Relaxed structures from a DFT study of interstitial Mn in Si2CN4 (Aea2)

They can include metastable forms and reference structures, such as a clean host or a free molecule. Learned potentials proposed many of the starting structures, and made any amorphous part.

A periodic cell (C12MnN48Si24, charge +1, net moment 4 μB), relaxed in HSE06 with forces of up to 0.13 eV/Å left:
85
Lattice="10.9346 0 0 5.4673 -6.963 -7.2743 5.4673 6.963 -7.2743" pbc="T T T"
C 11.389 -0.015 -14.373
C 16.319 0.038 -14.338
N 13.735 -1.176 -12.135
N 19.338 -1.13 -11.881
C 13.645 0.018 -11.899
C 19.158 0.056 -11.905
N 18.968 1.238 -11.87
N 13.53 1.191 -11.746
Si 7.655 -4.125 -9.747
Si 13.139 -4.135 -9.688
Si 10.393 -2.812 -9.703
Si 15.878 -2.825 -9.696
Si 11.464 2.816 -9.696
Si 16.915 2.808 -9.72
Si 8.717 4.126 -9.704
Si 14.202 4.172 -9.698
N 16.274 -1.202 -9.467
C 10.902 0.008 -9.45
C 16.419 -0.012 -9.493
N 16.559 1.178 -9.476
N 10.718 -1.177 -9.429
N 11.086 1.194 -9.421
N 11.622 -3.764 -8.954
N 17.088 -3.823 -8.963
N 8.886 -3.233 -8.953
N 14.356 -3.15 -8.957
N 12.975 3.205 -8.958
N 10.237 3.799 -8.961
N 15.713 3.777 -8.958
N 7.504 3.148 -8.949
Si 5.959 -4.227 -7.277
Si 11.481 -4.114 -7.281
Si 8.705 -2.891 -7.276
Si 14.214 -2.774 -7.279
Si 7.646 2.701 -7.288
Si 13.149 2.869 -7.281
Si 15.912 4.143 -7.286
Si 10.382 4.174 -7.298
N 5.432 -5.826 -7.091
N 5.679 5.69 -7.06
Mn 7.702 5.778 -7.095
N 11.182 -5.782 -7.036
N 8.292 -1.269 -7.018
N 13.885 -1.129 -7.034
C 8.199 -0.079 -7.042
C 13.688 0.055 -7.036
N 8.114 1.121 -7.011
N 13.488 1.24 -6.988
N 10.433 5.86 -7.045
N 8.825 3.792 -6.561
N 7.508 -3.89 -6.528
N 12.975 -3.719 -6.529
N 10.226 -3.208 -6.527
N 15.72 -3.178 -6.531
N 6.136 3.073 -6.535
N 11.627 3.281 -6.538
N 14.373 3.857 -6.547
Si 13.128 -4.103 -4.862
Si 4.94 -2.815 -4.858
Si 10.393 -2.786 -4.864
Si 11.464 2.862 -4.876
Si 14.212 4.205 -4.868
Si 7.663 -4.132 -4.832
Si 5.979 2.792 -4.839
Si 8.714 4.118 -4.843
N 10.758 -1.146 -4.659
C 10.927 0.041 -4.681
N 11.098 1.229 -4.658
N 5.319 -1.195 -4.569
C 5.475 -0.008 -4.572
N 5.625 1.18 -4.508
N 6.143 -3.798 -4.1
N 11.616 -3.744 -4.106
N 3.407 -3.128 -4.104
N 8.878 -3.148 -4.107
N 7.498 3.189 -4.095
N 12.969 3.246 -4.128
N 4.778 3.8 -4.111
N 10.23 3.809 -4.113
N 2.581 1.157 -2.376
C 2.709 -0.013 -2.251
C 8.227 0.023 -2.178
N 8.047 1.207 -2.172
N 8.398 -1.164 -2.137
N 2.812 -1.209 -1.976

A periodic cell (C12MnN48Si24, net moment 5 μB), relaxed in HSE06 with forces of up to 0.26 eV/Å left:
85
Lattice="10.9346 0 0 5.4673 -6.963 -7.2743 5.4673 6.963 -7.2743" pbc="T T T"
C 11.509 0.061 -14.352
C 16.359 0.026 -14.343
N 13.797 -1.173 -11.994
N 19.337 -1.143 -11.867
C 19.149 0.04 -11.905
N 18.937 1.218 -11.868
C 13.667 0.022 -11.835
N 13.537 1.199 -11.699
Si 7.649 -4.138 -9.747
Si 13.135 -4.138 -9.694
Si 10.381 -2.824 -9.702
Si 15.883 -2.841 -9.693
Si 11.465 2.809 -9.697
Si 16.904 2.815 -9.708
Si 8.717 4.117 -9.711
Si 14.204 4.168 -9.697
N 16.273 -1.209 -9.475
C 10.9 -0.001 -9.46
C 16.415 -0.017 -9.496
N 16.555 1.174 -9.474
N 10.708 -1.185 -9.438
N 11.092 1.183 -9.427
N 11.618 -3.765 -8.953
N 17.087 -3.835 -8.96
N 14.352 -3.157 -8.958
N 7.501 3.15 -8.953
N 12.972 3.2 -8.958
N 10.231 3.778 -8.957
N 15.707 3.787 -8.956
N 8.876 -3.237 -8.949
Si 5.931 -4.273 -7.265
Si 11.475 -4.116 -7.28
Si 8.69 -2.887 -7.273
Si 14.211 -2.782 -7.28
Si 7.632 2.739 -7.281
Si 13.158 2.869 -7.281
Si 10.386 4.157 -7.295
Si 15.929 4.24 -7.283
N 5.328 -5.822 -7.055
N 5.65 5.74 -7.061
N 10.53 5.833 -7.051
Mn 7.763 5.954 -7.107
N 11.181 -5.782 -7.039
N 8.301 -1.248 -7.029
N 13.856 -1.139 -7.045
C 8.2 -0.056 -7.048
C 13.675 0.047 -7.047
N 8.113 1.146 -7.016
N 13.486 1.233 -7.001
N 8.822 3.828 -6.557
N 7.497 -3.88 -6.525
N 12.969 -3.724 -6.527
N 10.22 -3.209 -6.527
N 15.719 -3.153 -6.539
N 6.119 3.079 -6.539
N 11.621 3.246 -6.539
N 14.373 3.844 -6.547
Si 13.122 -4.121 -4.862
Si 4.937 -2.823 -4.865
Si 10.386 -2.799 -4.86
Si 5.976 2.796 -4.853
Si 11.463 2.85 -4.872
Si 14.211 4.194 -4.877
Si 7.66 -4.147 -4.837
Si 8.711 4.129 -4.834
N 10.757 -1.16 -4.656
C 10.931 0.027 -4.677
N 11.108 1.213 -4.657
N 5.296 -1.198 -4.557
C 5.469 -0.012 -4.573
N 5.638 1.173 -4.523
N 6.143 -3.795 -4.097
N 11.611 -3.755 -4.104
N 3.411 -3.159 -4.108
N 8.871 -3.15 -4.109
N 7.493 3.185 -4.099
N 12.962 3.247 -4.129
N 4.77 3.782 -4.104
N 10.225 3.785 -4.11
N 2.607 1.157 -2.43
C 2.735 -0.015 -2.302
N 8.361 -1.17 -2.16
C 8.209 0.018 -2.189
N 8.031 1.203 -2.187
N 2.856 -1.209 -2.052

A periodic cell (C12MnN48Si24, charge -2, net moment 3 μB), relaxed in HSE06 with forces of up to 0.22 eV/Å left:
85
Lattice="10.9346 0 0 5.4673 -6.963 -7.2743 5.4673 6.963 -7.2743" pbc="T T T"
C 16.446 -0.033 -14.312
C 11.357 0.071 -14.341
C 13.515 0.111 -12.532
N 13.731 -1.159 -12.28
N 19.313 -1.141 -11.855
C 19.162 0.051 -11.873
N 13.538 1.139 -11.759
N 18.998 1.24 -11.828
Si 7.671 -4.282 -9.696
Si 13.152 -4.121 -9.709
Si 10.39 -2.84 -9.68
Si 15.885 -2.829 -9.703
Si 11.473 2.808 -9.696
Si 16.925 2.82 -9.693
Si 14.208 4.15 -9.707
Si 8.706 4.241 -9.618
N 16.241 -1.189 -9.451
C 16.379 0.002 -9.487
N 16.53 1.191 -9.462
N 10.735 -1.197 -9.417
C 10.931 -0.012 -9.44
N 11.108 1.174 -9.396
N 17.084 -3.805 -8.955
N 8.89 -3.254 -8.952
N 7.519 3.124 -8.96
N 10.255 3.776 -8.954
N 11.64 -3.781 -8.935
N 14.363 -3.168 -8.937
N 12.983 3.205 -8.94
N 15.717 3.796 -8.942
Si 5.932 -4.224 -7.271
Si 11.489 -4.164 -7.26
Si 8.696 -2.919 -7.282
Si 14.214 -2.792 -7.261
Si 7.659 2.742 -7.286
Si 13.18 2.865 -7.265
Si 10.407 4.107 -7.283
Si 15.934 4.233 -7.268
N 16.221 -5.768 -7.066
C 8.162 -0.091 -7.063
C 13.699 0.041 -7.051
N 7.968 1.092 -7.052
N 11.234 -5.823 -7.028
N 8.355 -1.272 -7.025
N 13.829 -1.151 -7.043
N 13.566 1.233 -7.012
N 5.572 5.775 -7.045
N 10.744 5.753 -6.999
Mn 7.663 6.258 -7.028
N 7.477 -3.86 -6.534
N 12.981 -3.735 -6.495
N 10.224 -3.251 -6.521
N 15.72 -3.128 -6.505
N 6.148 3.129 -6.531
N 11.658 3.196 -6.52
N 8.929 3.632 -6.534
N 14.387 3.852 -6.521
Si 10.378 -2.826 -4.857
Si 8.706 4.216 -4.901
Si 7.67 -4.244 -4.849
Si 13.154 -4.085 -4.811
Si 4.944 -2.798 -4.821
Si 6.003 2.836 -4.847
Si 11.461 2.843 -4.844
Si 14.194 4.174 -4.835
N 10.752 -1.179 -4.667
C 10.913 0.012 -4.667
C 5.494 0.017 -4.571
N 11.057 1.203 -4.644
N 5.347 -1.172 -4.548
N 5.663 1.204 -4.55
N 6.149 -3.798 -4.092
N 11.618 -3.755 -4.09
N 8.868 -3.176 -4.109
N 3.407 -3.079 -4.056
N 7.509 3.231 -4.097
N 12.97 3.204 -4.092
N 4.776 3.793 -4.091
N 10.225 3.813 -4.114
N 2.582 1.06 -2.365
N 8.387 -1.172 -2.173
C 8.224 0.016 -2.216
N 8.046 1.201 -2.228
N 2.851 -1.215 -1.706
C 2.598 0.068 -1.55

A periodic cell (C12MnN48Si24, charge -3, net moment 4 μB), relaxed in HSE06 with forces of up to 0.33 eV/Å left:
85
Lattice="10.9346 0 0 5.4673 -6.963 -7.2743 5.4673 6.963 -7.2743" pbc="T T T"
C 11.313 0.116 -14.401
C 16.456 -0.008 -14.307
C 13.598 -0.088 -12.392
N 19.363 -1.136 -11.87
C 19.175 0.048 -11.889
N 13.498 1.08 -11.763
N 18.971 1.23 -11.842
N 13.876 -1.172 -11.669
Si 7.673 -4.277 -9.734
Si 13.149 -4.147 -9.701
Si 10.387 -2.843 -9.681
Si 15.89 -2.846 -9.696
Si 11.461 2.799 -9.696
Si 16.933 2.811 -9.685
Si 14.202 4.116 -9.717
Si 8.721 4.268 -9.641
C 16.418 -0.022 -9.472
N 16.573 1.169 -9.454
N 10.714 -1.2 -9.413
N 16.297 -1.214 -9.422
C 10.915 -0.016 -9.437
N 11.08 1.17 -9.385
N 17.096 -3.826 -8.955
N 8.883 -3.255 -8.954
N 7.521 3.16 -8.956
N 11.639 -3.775 -8.933
N 14.371 -3.204 -8.927
N 12.971 3.193 -8.938
N 10.247 3.768 -8.94
N 15.71 3.775 -8.946
Si 5.924 -4.221 -7.271
Si 11.477 -4.139 -7.259
Si 8.675 -2.9 -7.284
Si 14.216 -2.797 -7.264
Si 7.67 2.808 -7.274
Si 13.162 2.865 -7.265
Si 10.393 4.138 -7.275
Si 15.927 4.266 -7.279
N 13.821 -1.154 -7.063
C 8.182 -0.043 -7.067
C 13.677 0.036 -7.064
N 5.466 5.826 -7.079
Mn 7.665 6.452 -7.142
N 11.209 -5.792 -7.011
N 16.146 -5.729 -7.028
N 8.337 -1.234 -7.049
N 8.032 1.151 -7.041
N 13.526 1.225 -7.016
N 10.794 5.772 -7.012
N 7.471 -3.857 -6.535
N 12.974 -3.729 -6.495
N 10.213 -3.221 -6.525
N 15.726 -3.101 -6.514
N 6.148 3.162 -6.529
N 11.635 3.198 -6.526
N 8.889 3.767 -6.509
N 14.382 3.838 -6.53
Si 6.004 2.823 -4.851
Si 11.466 2.832 -4.851
Si 14.207 4.173 -4.852
Si 7.669 -4.327 -4.85
Si 13.148 -4.092 -4.816
Si 4.952 -2.816 -4.826
Si 10.367 -2.843 -4.849
Si 8.711 4.232 -4.806
C 10.931 -0.009 -4.672
N 11.098 1.177 -4.687
N 10.745 -1.197 -4.639
C 5.479 0.002 -4.586
N 5.641 1.189 -4.593
N 5.345 -1.188 -4.544
N 6.145 -3.815 -4.09
N 11.615 -3.77 -4.088
N 8.862 -3.213 -4.113
N 3.416 -3.113 -4.069
N 7.514 3.153 -4.096
N 12.96 3.25 -4.111
N 10.234 3.741 -4.085
N 4.779 3.782 -4.089
N 2.628 1.073 -2.589
N 8.377 -1.2 -2.197
C 8.203 -0.014 -2.205
N 8.009 1.169 -2.183
N 2.949 -1.153 -1.858
C 2.548 0.109 -1.726

A periodic cell (C12MnN48Si24, charge +1, net moment 4 μB), relaxed in DD-RSH-CAM with forces of up to 0.17 eV/Å left:
85
Lattice="10.9346 0 0 5.4673 -6.963 -7.2743 5.4673 6.963 -7.2743" pbc="T T T"
C 11.378 -0.002 -14.389
C 16.313 0.037 -14.357
N 13.762 -1.173 -12.129
N 19.353 -1.131 -11.908
C 13.641 0.016 -11.914
C 19.148 0.043 -11.927
N 18.931 1.214 -11.895
N 13.498 1.18 -11.788
Si 7.657 -4.119 -9.729
Si 13.144 -4.141 -9.679
Si 10.4 -2.81 -9.692
Si 15.881 -2.822 -9.685
Si 11.463 2.819 -9.689
Si 16.917 2.815 -9.709
Si 8.717 4.122 -9.701
Si 14.205 4.169 -9.689
N 10.703 -1.164 -9.453
N 16.231 -1.183 -9.493
C 10.912 0.01 -9.473
C 16.406 -0.003 -9.513
N 11.12 1.184 -9.451
N 16.576 1.177 -9.5
N 17.103 -3.787 -8.94
N 11.636 -3.748 -8.937
N 8.903 -3.249 -8.936
N 14.368 -3.176 -8.938
N 7.495 3.176 -8.925
N 12.966 3.223 -8.941
N 10.222 3.772 -8.938
N 15.706 3.765 -8.94
Si 5.948 -4.22 -7.268
Si 11.479 -4.113 -7.271
Si 8.703 -2.889 -7.268
Si 14.215 -2.777 -7.268
Si 7.648 2.708 -7.275
Si 13.152 2.86 -7.272
Si 10.394 4.168 -7.283
Si 15.914 4.16 -7.275
N 5.426 -5.815 -7.097
N 11.18 -5.793 -7.06
N 13.896 -1.127 -7.057
C 8.205 -0.073 -7.058
C 13.677 0.046 -7.057
N 5.668 5.705 -7.081
Mn 7.761 5.758 -7.097
N 10.417 5.866 -7.066
N 8.334 -1.252 -7.04
N 8.083 1.117 -7.031
N 13.454 1.22 -7.016
N 7.489 -3.858 -6.513
N 12.967 -3.711 -6.511
N 10.216 -3.23 -6.508
N 15.713 -3.181 -6.512
N 6.157 3.116 -6.512
N 11.639 3.289 -6.516
N 8.838 3.787 -6.543
N 14.383 3.824 -6.527
Si 10.393 -2.79 -4.851
Si 11.469 2.851 -4.858
Si 14.216 4.196 -4.856
Si 7.661 -4.127 -4.829
Si 13.129 -4.116 -4.848
Si 4.939 -2.808 -4.848
Si 5.984 2.801 -4.83
Si 8.719 4.116 -4.825
N 10.733 -1.142 -4.676
C 10.928 0.034 -4.692
N 11.125 1.211 -4.671
N 5.282 -1.176 -4.593
C 5.468 0.001 -4.596
N 5.646 1.179 -4.542
N 6.157 -3.767 -4.084
N 11.628 -3.723 -4.089
N 3.42 -3.16 -4.089
N 8.889 -3.177 -4.089
N 7.495 3.203 -4.077
N 12.967 3.253 -4.108
N 4.771 3.775 -4.088
N 10.225 3.784 -4.094
N 2.553 1.153 -2.363
C 2.707 -0.008 -2.258
N 8.417 -1.158 -2.162
C 8.222 0.017 -2.195
N 8.014 1.19 -2.192
N 2.838 -1.199 -2.006

A periodic cell (C12MnN48Si24, net moment 3 μB), relaxed in DD-RSH-CAM:
85
Lattice="10.9346 0 0 5.4673 -6.963 -7.2743 5.4673 6.963 -7.2743" pbc="T T T"
C 10.951 -0.004 -14.348
N 19.321 -1.109 -11.912
C 13.627 0.041 -11.881
C 19.122 0.066 -11.945
N 13.419 1.216 -11.87
N 18.939 1.242 -11.932
N 13.817 -1.135 -11.838
Si 7.703 -4.117 -9.701
Si 13.116 -4.104 -9.697
Si 15.874 -2.808 -9.693
Si 10.377 -2.682 -9.692
Si 16.932 2.837 -9.69
Si 11.417 2.939 -9.68
Si 14.197 4.171 -9.683
Si 8.672 4.265 -9.698
C 16.41 0.008 -9.498
C 10.912 0.117 -9.481
N 16.622 1.181 -9.504
N 11.042 1.298 -9.469
N 16.199 -1.167 -9.447
N 10.786 -1.073 -9.448
N 11.574 -3.728 -8.96
N 17.104 -3.772 -8.946
N 14.357 -3.201 -8.935
N 8.877 -3.073 -8.933
N 7.49 3.241 -8.927
N 12.935 3.279 -8.929
N 15.682 3.752 -8.924
N 10.203 3.906 -8.938
Si 5.999 -4.146 -7.278
Si 8.704 -2.756 -7.25
Si 14.194 -2.782 -7.276
Si 7.666 2.864 -7.26
Si 13.1 2.863 -7.266
Si 15.857 4.148 -7.261
Si 11.434 -4.101 -7.24
Si 10.388 4.266 -7.247
N 5.661 -5.787 -7.055
N 11.043 -5.717 -7.141
N 13.893 -1.131 -7.088
C 13.665 0.041 -7.106
N 13.445 1.212 -7.089
N 8.331 -1.135 -6.963
C 8.183 0.047 -7.025
N 8.029 1.228 -7.036
N 5.3 5.781 -7.044
N 10.77 5.854 -6.85
N 7.492 -3.741 -6.506
N 12.946 -3.693 -6.518
N 15.694 -3.193 -6.525
N 10.217 -3.131 -6.503
N 6.134 3.176 -6.491
N 11.598 3.238 -6.515
N 8.871 3.83 -6.504
N 14.346 3.793 -6.508
Si 4.91 -2.787 -4.868
Si 14.171 4.213 -4.85
Si 7.653 -4.103 -4.831
Si 13.121 -4.083 -4.848
Si 10.392 -2.763 -4.832
N 5.265 -1.1 -4.761
Si 5.969 2.873 -4.811
Si 11.455 2.864 -4.844
Si 8.72 4.201 -4.838
N 10.708 -1.123 -4.617
C 10.938 0.046 -4.621
C 5.421 0.06 -4.608
N 11.157 1.217 -4.59
N 5.565 1.241 -4.341
N 6.152 -3.668 -4.079
N 11.621 -3.714 -4.079
N 8.889 -3.163 -4.076
N 3.418 -3.137 -4.097
N 7.488 3.235 -4.084
N 12.955 3.268 -4.086
N 10.214 3.786 -4.08
N 4.751 3.856 -4.08
N 2.636 -1.111 -2.317
C 3.125 0.039 -2.3
N 8.449 -1.12 -2.2
C 8.152 0.028 -2.212
N 7.802 1.178 -2.19
N 2.877 1.292 -2.236
Mn 4.979 1.095 -1.974
C 5.376 0.011 -0.121

A periodic cell (C12MnN48Si24, charge -2, net moment 3 μB), relaxed in DD-RSH-CAM with forces of up to 0.15 eV/Å left:
85
Lattice="10.9346 0 0 5.4673 -6.963 -7.2743 5.4673 6.963 -7.2743" pbc="T T T"
C 11.328 0.068 -14.359
C 16.421 -0.021 -14.336
C 13.57 0.102 -12.432
N 13.774 -1.156 -12.162
N 19.331 -1.142 -11.885
C 19.155 0.038 -11.9
N 18.964 1.215 -11.857
N 13.529 1.152 -11.711
Si 7.679 -4.265 -9.694
Si 13.151 -4.126 -9.699
Si 10.39 -2.836 -9.672
Si 15.887 -2.834 -9.689
Si 11.476 2.806 -9.691
Si 16.924 2.816 -9.685
Si 14.208 4.151 -9.697
Si 8.711 4.223 -9.63
N 16.218 -1.183 -9.473
C 10.929 -0.011 -9.463
C 16.382 -0.003 -9.506
N 16.56 1.175 -9.488
N 10.711 -1.185 -9.444
N 11.129 1.164 -9.423
N 11.646 -3.763 -8.921
N 17.101 -3.791 -8.938
N 8.899 -3.257 -8.927
N 14.372 -3.193 -8.921
N 7.507 3.148 -8.94
N 12.972 3.227 -8.921
N 10.244 3.744 -8.935
N 15.706 3.773 -8.927
Si 5.933 -4.221 -7.259
Si 11.486 -4.157 -7.253
Si 8.697 -2.907 -7.262
Si 14.214 -2.798 -7.253
Si 7.65 2.749 -7.276
Si 13.171 2.856 -7.256
Si 10.399 4.113 -7.275
Si 15.924 4.236 -7.26
N 11.228 -5.823 -7.053
N 16.222 -5.76 -7.069
N 13.836 -1.151 -7.066
C 8.173 -0.077 -7.066
C 13.681 0.03 -7.071
N 7.95 1.095 -7.064
N 5.521 5.784 -7.068
N 8.394 -1.247 -7.028
N 13.521 1.212 -7.037
N 10.691 5.777 -7.029
Mn 7.752 6.215 -7.036
N 7.472 -3.836 -6.507
N 12.973 -3.728 -6.483
N 10.218 -3.263 -6.502
N 15.715 -3.133 -6.493
N 6.157 3.157 -6.51
N 11.652 3.215 -6.508
N 8.904 3.675 -6.523
N 14.388 3.816 -6.504
Si 8.707 4.214 -4.861
Si 7.677 -4.234 -4.827
Si 13.153 -4.103 -4.809
Si 4.945 -2.801 -4.817
Si 10.385 -2.82 -4.844
Si 5.999 2.832 -4.835
Si 11.465 2.841 -4.836
Si 14.196 4.167 -4.83
N 10.74 -1.167 -4.688
C 10.926 0.013 -4.684
N 11.094 1.192 -4.664
N 5.31 -1.162 -4.572
C 5.478 0.017 -4.592
N 5.669 1.193 -4.578
N 6.16 -3.773 -4.076
N 11.63 -3.74 -4.076
N 8.884 -3.181 -4.091
N 3.425 -3.132 -4.052
N 7.5 3.226 -4.082
N 12.957 3.233 -4.077
N 4.766 3.773 -4.074
N 10.222 3.779 -4.091
N 2.58 1.073 -2.436
N 8.401 -1.164 -2.187
C 8.219 0.014 -2.224
N 8.02 1.189 -2.238
N 2.88 -1.207 -1.812
C 2.654 0.07 -1.654

A periodic cell (C12MnN48Si24, charge -3, net moment 2 μB), relaxed in DD-RSH-CAM with forces of up to 0.17 eV/Å left:
85
Lattice="10.9346 0 0 5.4673 -6.963 -7.2743 5.4673 6.963 -7.2743" pbc="T T T"
C 11.409 0.042 -14.294
C 16.415 -0.015 -14.344
C 13.593 0.085 -12.467
N 13.775 -1.148 -12.041
N 19.328 -1.151 -11.887
C 19.149 0.027 -11.904
N 18.942 1.202 -11.859
N 13.51 1.161 -11.766
Si 7.675 -4.261 -9.692
Si 13.148 -4.134 -9.697
Si 10.392 -2.835 -9.684
Si 15.887 -2.846 -9.691
Si 11.467 2.816 -9.703
Si 16.919 2.812 -9.68
Si 14.213 4.139 -9.694
Si 8.696 4.228 -9.633
N 10.732 -1.185 -9.467
N 16.219 -1.194 -9.464
C 10.935 -0.008 -9.493
C 16.39 -0.015 -9.503
N 11.114 1.17 -9.451
N 16.58 1.161 -9.485
N 11.644 -3.76 -8.922
N 17.102 -3.788 -8.936
N 8.9 -3.237 -8.934
N 14.371 -3.201 -8.924
N 7.504 3.14 -8.939
N 12.964 3.22 -8.928
N 10.236 3.747 -8.939
N 15.698 3.749 -8.925
Si 11.486 -4.157 -7.256
Si 8.716 -2.886 -7.268
Si 14.214 -2.806 -7.257
Si 7.656 2.768 -7.27
Si 13.156 2.853 -7.262
Si 10.387 4.122 -7.282
Si 5.937 -4.24 -7.239
Si 15.93 4.25 -7.244
N 11.219 -5.818 -7.057
N 8.453 -1.217 -7.051
N 13.807 -1.161 -7.081
C 8.223 -0.049 -7.075
C 13.646 0.019 -7.088
N 8.002 1.123 -7.055
N 13.474 1.199 -7.056
Mn 7.745 6.292 -7.058
N 5.471 5.762 -6.973
N 10.698 5.78 -7.043
N 5.366 -5.746 -6.919
N 7.483 -3.783 -6.517
N 12.972 -3.737 -6.488
N 10.235 -3.247 -6.502
N 15.711 -3.119 -6.504
N 6.153 3.121 -6.517
N 11.64 3.222 -6.511
N 8.896 3.711 -6.525
N 14.379 3.79 -6.51
Si 7.667 -4.231 -4.85
Si 8.699 4.237 -4.855
Si 13.147 -4.115 -4.813
Si 4.93 -2.805 -4.825
Si 10.384 -2.828 -4.836
Si 6.002 2.824 -4.841
Si 11.462 2.84 -4.84
Si 14.202 4.16 -4.844
N 10.757 -1.177 -4.674
C 10.932 0.005 -4.682
N 11.089 1.186 -4.68
N 5.27 -1.162 -4.561
C 5.464 0.013 -4.583
N 5.677 1.184 -4.565
N 11.626 -3.755 -4.076
N 6.163 -3.741 -4.077
N 8.88 -3.177 -4.092
N 3.415 -3.149 -4.055
N 7.502 3.214 -4.083
N 12.961 3.222 -4.088
N 4.764 3.755 -4.075
N 10.219 3.77 -4.093
N 2.582 1.086 -2.433
N 8.395 -1.171 -2.197
C 8.216 0.006 -2.224
N 8.013 1.182 -2.228
N 2.85 -1.206 -1.868
C 2.673 0.076 -1.65

A periodic cell (C12MnN48Si24, charge -3, net moment 4 μB), relaxed in DD-RSH-CAM with forces of up to 0.17 eV/Å left:
85
Lattice="10.9346 0 0 5.4673 -6.963 -7.2743 5.4673 6.963 -7.2743" pbc="T T T"
C 11.249 0.059 -14.379
C 16.438 -0.001 -14.335
C 13.624 -0.048 -12.323
N 19.37 -1.142 -11.904
C 19.161 0.031 -11.919
N 18.935 1.201 -11.88
N 13.883 -1.166 -11.651
N 13.502 1.11 -11.698
Si 7.682 -4.272 -9.729
Si 13.148 -4.146 -9.689
Si 10.384 -2.839 -9.674
Si 15.893 -2.847 -9.687
Si 11.46 2.803 -9.691
Si 16.935 2.808 -9.678
Si 14.199 4.124 -9.701
Si 8.716 4.267 -9.65
C 10.915 -0.014 -9.468
C 16.424 -0.024 -9.489
N 16.605 1.156 -9.476
N 10.7 -1.188 -9.447
N 16.28 -1.206 -9.439
N 11.095 1.163 -9.42
N 11.643 -3.758 -8.919
N 17.107 -3.808 -8.938
N 8.891 -3.254 -8.931
N 14.382 -3.225 -8.91
N 7.506 3.181 -8.931
N 12.957 3.217 -8.921
N 10.234 3.745 -8.926
N 15.698 3.748 -8.932
Si 5.938 -4.221 -7.262
Si 11.479 -4.138 -7.252
Si 8.683 -2.893 -7.267
Si 14.215 -2.804 -7.255
Si 7.667 2.808 -7.261
Si 13.146 2.852 -7.258
Si 10.381 4.141 -7.272
Si 15.907 4.231 -7.268
N 13.836 -1.155 -7.077
C 8.19 -0.038 -7.067
C 13.663 0.024 -7.082
N 5.38 5.805 -7.093
Mn 7.797 6.5 -7.097
N 11.221 -5.799 -7.042
N 16.195 -5.744 -7.044
N 8.37 -1.219 -7.049
N 8.015 1.146 -7.046
N 13.483 1.202 -7.046
N 10.734 5.793 -7.039
N 7.474 -3.839 -6.508
N 12.965 -3.719 -6.483
N 10.214 -3.236 -6.507
N 15.717 -3.133 -6.501
N 6.157 3.175 -6.508
N 11.628 3.219 -6.509
N 8.878 3.782 -6.495
N 14.38 3.789 -6.509
Si 7.679 -4.306 -4.822
Si 13.15 -4.11 -4.813
Si 4.946 -2.819 -4.821
Si 10.375 -2.835 -4.838
Si 6.005 2.818 -4.837
Si 11.461 2.832 -4.838
Si 8.709 4.24 -4.784
Si 14.2 4.161 -4.844
N 10.745 -1.185 -4.667
C 10.937 -0.006 -4.69
N 11.106 1.172 -4.705
N 5.302 -1.176 -4.591
C 5.469 0.002 -4.613
N 5.669 1.177 -4.614
N 6.161 -3.781 -4.075
N 11.624 -3.759 -4.077
N 3.434 -3.173 -4.062
N 8.875 -3.202 -4.094
N 7.505 3.172 -4.077
N 12.945 3.266 -4.096
N 10.224 3.727 -4.07
N 4.768 3.762 -4.076
N 2.627 1.086 -2.632
N 8.398 -1.186 -2.199
C 8.205 -0.009 -2.213
N 7.993 1.164 -2.201
N 2.966 -1.146 -1.998
C 2.629 0.121 -1.765
